DFT results

| Crystal | Space group | System | Method | Volume [Å³ per atom] | observed |
|---|---|---|---|---|---|
| NaAlSe2 | R3m | - | PET-OMat-S (machine-learned potential) | 22 | NaAlSe2 (C2/c): volume 24.88 Å³/atom (diffraction) |
| WTiSiGe3 | C2 | - | r2SCAN | 15 | - |
| double perovskite Sr2AlTaO6 | - | +2.4% uniaxial deformation along [001] | LDA | 12 | - |
| Cu2ZnSiS4 | Pc | - | SevenNet-l3i5 (machine-learned potential) | 18 | Cu2ZnSiS4 (Pmn21): volume 18.26 Å³/atom (296 K, diffraction) |